Simulation summary

Hf2Ti2AlN5 (space group Imm2)
functional: MACE-MPA-0 (machine-learned potential)
enthalpy of formation: -1.6 eV per atom

alpha-iron
functional: MEAM (force field)
modulus of rigidity (Hill average): 86.21 GPa
Hill Young's modulus E$_H$: 221.9 GPa
C$_{11}$: 242.3 GPa
C$_{12}$: 139.0 GPa
C$_{44}$: 121.5 GPa
experiment: shear modulus 82 GPa (α bcc), Young's modulus 197 GPa (bcc), C11 237 GPa (α, bcc, single crystal, 298 K), C12 135.4 GPa (single crystal, 300 K), C44 116 GPa (bcc, 250 K)

Ti$_2$NbN$_3$ (space group I4/mmm, tetragonal)
functional: PET-OMAD-S (machine-learned potential)
modulus of rigidity (Hill average): 145.3 GPa
Hill Young's modulus E$_H$: 367.2 GPa
C$_{11}$: 443.1 GPa
C$_{12}$: 231.5 GPa
C$_{13}$: 99.13 GPa
C$_{33}$: 580.5 GPa

SnSiO$_4$ (space group I$\bar{4}$m2, tetragonal)
functional: GGA-PBEsol
CBM effective mass: 0.30 m_0

Al$_4$Sb$_3$N (space group P$\bar{4}$3m, cubic)
functional: r²SCAN
ρ: 4.384 g/cc
average nearest-neighbour interatomic distance: 2.251 Å
cell length a: 5.693 Å
first-shell ⟨d⟩ at the Al site: 2.010 Å

WTiSe3Te, sheet, -0.75% biaxial strain in its plane
functional: GGA-PBE
average nearest-neighbour interatomic distance: 2.583 Å
thickness d from the bottommost to the topmost atom: 3.545 Å
min. W–1NN distance: 2.554 Å
longest W–neighbour distance in the first coordination sphere: 2.736 Å

HgZnS$_2$ (space group R3m, rhombohedral)
functional: AM05
remark: without LO-TO splitting
highest phonon wavenumber at q = 0 (without LO–TO splitting): 343 1/cm

cubic aluminium phosphide, uniaxially strained by +1.5% along [001]
functional: MACE-MPA-0+D3(BJ) (machine-learned potential)
total energy per atom referenced to zero strain: 1.009 meV atom⁻¹
tension-positive uniaxial stress: 1.093 GPa

Li$_2$TaVO$_6$ (space group R3, rhombohedral)
functional: DFT-LDA
computed E$_g$^dir: 2.427 eV

Ti$_3$WSi$_4$ (space group Pm, monoclinic)
functional: PET-OMAD-S (machine-learned potential)
remark: without LO-TO splitting
highest phonon wavenumber at q = 0 (without LO–TO splitting): 461 1/cm

Ag$_2$TaNbO$_6$ (space group R3, rhombohedral), at 6 GPa
functional: GGA-PBEsol
cell volume per atom: 12 Å³/atom

Mg$_4$SSe$_2$Te (space group P3m1, trigonal)
functional: MACE-MPA-0 (machine-learned potential)
enthalpy of formation: -1.2 eV per atom

RuV2WO10 (space group Pmn21), +3% biaxial strain in the (001) plane
functional: GGA-PBE
remark: doubtful: the average over energy may be far from the value at the Fermi level itself, and can even change the other way
electronic DOS in a window of about ±0.4 eV centered on the Fermi energy: 0.289 states/eV per atom

SnGe$_2$SiO$_8$ (space group P3, trigonal), at 10 GPa
functional: GGA-PBE
m$_h$* (harmonic average over directions): 1.775 m_0

LiAgCo$_2$O$_4$ (space group C2/m, monoclinic)
functional: GGA-PBEsol
remark: doubtful
computed E$_g$^dir: 0.445 eV

GeSi$_2$O$_6$ (space group C2, monoclinic), uniaxial ε_[001] = +2%, ε$_⊥$ = 0
functional: HSE06@PBE
computed E$_g$^dir: 6.610 eV

L12 AgAu$_3$, under biaxial strain of +1% in the (001) plane
functional: GGA-PBEsol
cell volume per atom: 17 Å³/atom

Fe6CuNi (space group P4/mmm)
functional: GGA-PBEsol
electronic DOS in a window of about ±0.2 eV centered on the Fermi energy: 0.945 states/eV per atom
spin polarisation in the vicinity of the Fermi level: -45.78 %
max. atomic spin moment m$_s$: 2.628 μ_B

Cd2ZnS3 (space group P3m1)
functional: DFT-LDA
cell volume per atom: 22 Å³/atom

ScPtSb (space group F$\bar{4}$3m, cubic), using the ScNiSb cell parameters
functional: MACE-MPA-0 (machine-learned potential)
modulus of rigidity (Hill average): 63.81 GPa
Hill Young's modulus E$_H$: 175.3 GPa
C$_{11}$: 308.0 GPa
C$_{12}$: 192.3 GPa
C$_{44}$: 68.14 GPa
Poisson's ratio ν$_H$ in the Hill approximation: 0.373

YNb (space group P$\bar{6}$m2, hexagonal)
functional: GGA-PBEsol
Debye temperature Θ$_D$ from the average sound velocity: 212.4 K

CdZnS$_2$ (space group P$\bar{4}$m2, tetragonal)
functional: PBEsol+D3(BJ)
cell volume per atom: 21 Å³/atom

WMoGe$_2$Si$_2$ (space group Cm, monoclinic)
functional: PET-OMAD-S (machine-learned potential)
bulk modulus B$_0$: 193 GPa

CuGaAsCl (space group I212121), -2.4% biaxial strain in the (100) plane, other dimensions held
functional: GGA-PBE
computed bandgap: 0.3 eV

Ta$_4$OSe$_7$ (space group P3m1, trigonal)
functional: GGA-PBEsol
remark: doubtful: it includes the strain energy of another functional's geometry
enthalpy of formation: -1.0 eV per atom

TiWNi$_2$ (space group P4/mmm, tetragonal)
functional: revPBE
remark: doubtful: it includes the strain energy of another functional's geometry
enthalpy of formation: -0.1 eV per atom

Sr$_2$ZrPbO$_6$ (space group P4/mmm, tetragonal), using the Ba$_2$ZrPbO$_6$ cell parameters
functional: HSE06@PBE
computed bandgap: 2.7 eV

YAlN2 (space group I41/amd)
functional: revPBE
computed bandgap: 1.2 eV

zirconium mononitride (space group P6$_3$/mmc, hexagonal)
functional: LAK
cell volume per atom: 13 Å³/atom
experiment: ZrN (Fm-3m): volume 11.99 Å³/atom (diffraction)

TiSO$_5$ (space group Pnma, orthorhombic), under biaxial strain of -0.8% in the (001) plane
functional: PET-OMAD-S (machine-learned potential)
total energy per atom referenced to zero strain: 0.981 meV atom⁻¹
average of the two in-plane principal stresses (tension taken as positive): -1.448 GPa

Sc4Te2Se (space group R-3m)
functional: GGA-PBEsol
enthalpy of formation: -1.1 eV per atom

Ga4Te3Se (space group P3m1)
functional: PET-OMat-S+D3(BJ) (machine-learned potential)
bulk modulus B$_0$: 24 GPa